First-principles data

MoAl in Pmma, no. 51 by r²SCAN => calculated density 6.736 g/cm3, mean nearest-neighbour distance 2.702 angstrom, cell parameter a 4.534 angstrom, cell length b 2.717 angstrom, cell parameter along the c axis 4.920 angstrom, average nearest-neighbor distance at the 12-coordinate Al site 2.782 angstrom
Mn5Au in Cmmm, no. 65 by LDA => density of states within about 0.4 eV of the Fermi energy 1.335 states/eV per atom, maximum local spin moment 3.426 Bohr magnetons
carbon disulfide in Cmce, no. 64, external pressure of 4 GPa by rVV10 (remark: without LO-TO splitting) => highest Γ-point phonon frequency 1516 cm⁻¹; vs measured: CS2 (Cmce) at ambient pressure: highest zone-centre phonon 1530 cm⁻¹ (ATR infrared)
Rh2Mg2Sn in P-3m1, no. 164 by rev-vdW-DF2 => cell volume per atom 18.5 A^3/atom
AgHgPS2O2 in C2 by LAK (remark: doubtful: it relaxed to a cell whose proportions differ from the given one's by over 8%) => cell volume per atom 20.3 A^3/atom
Ga6AlBN4As4 in P1 by r²SCAN => E_f -0.27 eV/atom
YPt2Ge2 in P4/nmm, on the lattice of UPt2Ge2 by r²SCAN => computed E_gap 0.00 eV
Ba4SnGeBi4 in Cm, +1.2% biaxial strain in the (010) plane by optPBE-vdW => cell volume per atom 39.8 A^3/atom
C14H12N2S4 in P-1, at 2 GPa by rVV10 => hole eff. mass (directional harmonic avg.) 2.985 m0
ScCuSe2 in R-3m, no. 166 by vdW-DF-cx => cell volume per atom 24.9 A^3/atom
lead iodide, ultrathin sheet, +0.5% in-plane biaxial strain by PET-OMat-S (machine-learned potential) => elastic strain energy 0.173 meV/atom, avg. in-plane σ2D (tension > 0) 0.088 N/m
MgIn2ZrN4 in Pmm2, no. 25 by PBEsol => computed E_gap 0.31 eV